According to DFT (PBEsol), ZnSiS3 in Cc, #9 ([001] axis strained uniaxially by +1.5%) has a V/N of 20.4 Å^3/atom.

As measured, HgBr (I4/mmm) has a volume of 30.00 Å³/atom (diffraction). According to r2SCAN+D3(BJ), HgBr in I4/mmm, #139 has a V/N of 30.4 Å^3/atom.

At the MACE-MPA-0 (machine-learned potential) level, W2V in Fmmm, #69 ((001) in-plane biaxial strain of +1.6%) shows a V/N of 15.6 Å^3/atom.

According to r2SCAN0, Sn6SiO8 in P63mc has a theoretical minimum direct energy gap of 3.610 eV.

According to PET-MAD-S 1.6 (machine-learned potential), CdSr3F8 in Pm-3m, #221 has a V/N of 15.4 Å^3/atom.

Experimentally, Fe3N (P6322) has a saturation moment per atom of 1.5 μB (spontaneous magnetisation). At the DFT (PBEsol) level, epsilon-Fe3N shows a net magnetic moment μ of 1.45 Bohr magnetons per atom.

According to GW (G₀W₀@PBE), antifluorite Na2Se in Fm-3m, #225 ([001] axis strained uniaxially by -1%) has a theoretical E_gap of 3.46 eV.

According to SevenNet-0 (machine-learned potential), Al2YLaO6 in P-3m1, #164 has a formation energy of -3.18 eV/atom.

Experimentally, unstrained NbO2 (I41/a) has a volume of 11.72 Å³/atom (diffraction). According to DFT (PBEsol), NbO2 in I41/amd (+1.5% biaxial strain in the (001) plane) has a V/N of 11.9 Å^3/atom.

At the PET-MAD-S 1.6 (machine-learned potential) level, ZrTiTaN3 in P3m1 shows a V/N of 10.8 Å^3/atom.

At the DFT (PBEsol) level, SrCaTi2O6 in Cmcm (-2.25% biaxial strain in the (010) plane, other dimensions held) shows an average nearest-neighbour interatomic distance of 2.031 angstrom, a shortest Ti–neighbor distance in the first coordination shell of 1.923 angstrom and a maximum first-shell bond length around titanium of 1.937 angstrom.

In experiments on unstrained TiPbO3 (P4mm), the volume is 12.62 Å³/atom (298 K, diffraction). At the DFT (PBEsol) level, macedonite (TiPbO3) ((001) in-plane biaxial strain of +1%) shows a V/N of 12.5 Å^3/atom.

In the lab, unstrained In0.75Ga0.25As (alloy, F-43m) shows a band gap of 0.57 eV (12 K, band-to-band photoluminescence peak). According to HSE06 hybrid DFT, GaIn3As4 in P-43m, #215 ([111] axis strained uniaxially by +1.6%) has a theoretical minimum direct energy gap of 0.229 eV.

According to HSE06@PBE, a two-dimensional structure of ZnSn3O4 (remark: doubtful) has an ionisation energy of 6.00 eV.

According to DFT (PBE), Sn2TiBa3O9 in P-3m1, #164 has an electron effective mass m* of 0.35 m₀.

At the DFT (PBE) level, ZrW2TiSi4 in Pmm2 (at 16 GPa) shows a DOS within ~0.2 eV of E_F of 0.349 states/eV per atom.